{"formula": "Br₅Cs₂Mn", "sg": "I4mm", "xc": "r2SCAN+U+rVV10", "largest atomic magnetic moment [μ_B]": 3.98, "magnetic polarization J [T]": 0.16, "E(lowest non-FM order) − E(FM) [meV per magnetic atom]": 13}
{"formula": "Ca₂O₆SrW", "sg": "R3", "xc": "HSE06", "calculated minimum vertical gap between the valence and conduction bands [eV]": 4.79, "calculated band gap in the presence of spin-orbit coupling [eV]": 4.72}
{"formula": "tetragonal dimolybdenum boride(112) surface", "xc": "r2SCAN", "work function Φ [eV]": 3.87}
{"formula": "dehydroxylated pyrophyllite (Al₂O₁₁Si₄)", "xc": "r2SCAN+rVV10", "modulus of rigidity (G) [GPa]": 38, "Young's modulus of elasticity [GPa]": 93}
{"formula": "PdAl", "sg": "P213", "case": "compare: mixture", "xc": "PBEsol", "PBEsol equilibrium volume [A^3/atom]": 14.27, "energy of formation ΔE_f (GGA-PBEsol) [eV per atom]": -0.936, "expt.": "PdAl (phase not stated): formation enthalpy = -39 kcal/mol (298 K)"}
{"formula": "VBr₃ (vanadium(III) bromide)", "sg": "C2/c", "xc": "r2SCAN+U+rVV10", "ΔH_f [eV per atom]": -1.02, "expt.": "VBr3 (BiI3 type, R-3): formation enthalpy = -447 kJ/mol"}
{"formula": "Ni2CuSn", "sg": "Fm-3m", "xc": "PBE", "cell volume per atom [A^3/atom]": 13.4, "expt.": "volume = 13.05 Å³/atom (diffraction)"}
{"formula": "RbNaFeO3", "sg": "Cmcm", "xc": "HSE06", "Heyd–Scuseria–Ernzerhof (HSE06) energy gap E_g [eV]": 1.69}
{"formula": "BaTa₂O₆ (barium metatantalate)", "sg": "Amm2", "xc": "HSE06", "calculated minimum vertical gap between the valence and conduction bands [eV]": 4.49, "expt.": "BaTa2O6 (tetragonal, P4/mbm): band gap = 3.8 eV"}
{"formula": "NaSSe₂Ti₂", "sg": "P3̄m1", "xc": "r2SCAN", "cell volume per atom [A^3/atom]": 18.9}
{"formula": "BaMg₅Sb₄", "sg": "Pmmn", "case": "no spin", "xc": "r2SCAN+rVV10", "ΔH_f [eV per atom]": -0.69}
{"formula": "ScPtGa", "sg": "P-62m", "xc": "r2SCAN", "cell volume per atom [A^3/atom]": 17.2}